DFT results

compound & symmetry & system & method & ionization energy [eV] & measured \\
\hline
InGaSe2 & P-3m1 & sheet, 4 layers & HSE06@PBE & 5.80 & - \\
orthorhombic ordered Ge0.5Si0.5O2(100) surface & No. 65 & thickness t = 12.1 Å & WC & 8.01 & - \\
InTiAs2 & P3m1 & (11-20) surface, 6.3 Å film & GGA-PBE & 4.86 & - \\
zinc telluride (ZnTe) & - & (110) slab, thickness t = 6.4 Å & HSE06@PBE & 5.69 & ionisation energy = 5.76 eV ((110) face) \\